HSE run on hexagonal diamond Si (P63/mmc), Mn substituting for Si, 1 in 72 finished: net spin moment of the cell = 3 μB, largest spin moment on one atom = 3.760 μB
LDA run on BiBr3 (R-3, #148) finished: formation energy = -1.1 eV/atom [measured: BiBr3 (P21/c): formation enthalpy -276 kJ/mol (at 298 K)]
LDA run on C14 Laves phase CaCd2(10-10), slab thickness = 15.4 Å finished: calculated band gap = 0.0 eV
r²SCAN run on Nb2Ni7 (C2/m) finished: volume = 12 Å³/atom
LDA run on Ti2NbMoC4(11-20) (R-3m, #166), slab thickness = 4.6 Å finished: calculated band gap = 0.0 eV
r²SCAN run on CoPt2Cu2 (R-3m), (10-11) surface, 6.9 Å film finished: magnetic moment = 0.5 μB/atom
PET-OMat-S (machine-learned potential) run on Na4AgI5 (R-3m) finished: shear modulus (Hill average) = 6.81 GPa, Young's modulus (Hill average) = 18.02 GPa, elastic constant C11 = 24.86 GPa, elastic constant C12 = 14.13 GPa, elastic constant C13 = 11.78 GPa, elastic constant C33 = 27.43 GPa
r²SCAN+rVV10 run on Mg5In6Al (Immm), (001) surface, 20.4 Å film finished: density of states within about 0.2 eV of the Fermi level = 0.385 states/eV per atom